How well do first-principles methods describe Na2MgSi5O12 clinopyroxene?

Volume
- calculated, r2SCAN: 10.16 Å³/atom
- experiment: 10.20 Å³/atom (diffraction)